Computed values

compound, space group, system, functional, volume per atom [A^3/atom], measured
AlN2Sc, R-3m, -, PET-MAD-S 1.6 (machine-learned potential), 9.8, -
O3Y2, R-3c, -, RPBE, 15.1, O3Y2 (Ia-3): volume 14.87 Å³/atom (diffraction)
AlP2N3, C2/m, -, LDA, 11.7, -
cubic InN, -, -, PET-MAD-S 1.6 (machine-learned potential), 15.6, InN (P63mc): volume 15.39 Å³/atom (diffraction)
O4SiTi, I-4, -, rigid-ion Morse (force field), 20.0, -
AlAs7Ga6, R3m, -, PET-OMAD-S (machine-learned potential), 22.7, -
fcc Ti, -, -1.5% isotropic strain within the (110) plane, GFN1-xTB (tight binding), 18.0, unstrained Ti (P63/mmc): volume 17.64 Å³/atom (diffraction)
L10 FeNi, P4/mmm, -1% biaxial strain in the (001) plane, LDA, 10.3, unstrained FeNi (P4/mmm): volume 11.49 Å³/atom (diffraction)
Mo3O12W, Pm, -2.4% isotropic strain within the (001) plane, rVV10, 12.8, -
BaPbO3, Imma, +2.4% biaxial strain in the (001) plane, PET-OMat-S (machine-learned potential), 17.0, unstrained BaPbO3 (Imma): volume 15.44 Å³/atom (diffraction)
LaNaO6Ti2, P4/mmm, -, optB88-vdW, 11.8, -
GeSi7W3Zr, I4mm, -, PET-OMAD-S (machine-learned potential), 14.2, -
Au2InYb, Fm-3m, -, SevenNet-l3i5 (machine-learned potential), 21.6, volume 20.18 Å³/atom (diffraction)
HfNbO8TaZr, Cmm2, uniaxially strained by +1% along [100], r2SCAN, 12.4, -
AsGaPTl, R3m, -, PET-OMAD-S (machine-learned potential), 24.9, -
GeN4Si2, P2_1/m, -0.8% isotropic strain within the (001) plane, PBE, 11.2, -